We ran AM05 on tetragonal AgGaS2 and found that its volume is 21.1 Å³ per atom. Experimentally, it has a volume of 21.15 Å³/atom (diffraction).
When InAlTeS2 (space group Cm) is calculated with r²SCAN+D3(BJ), the volume is 26.3 Å³ per atom.
When RbBrF2 (space group P63/mmc) (ε_biax = +1% in the (0001) plane) is calculated with DFT (LDA), the volume is 24.6 Å³ per atom.
We ran r²SCAN+rVV10 on LiPtGa (space group P63/mmc) and found that its volume is 14.4 Å³ per atom.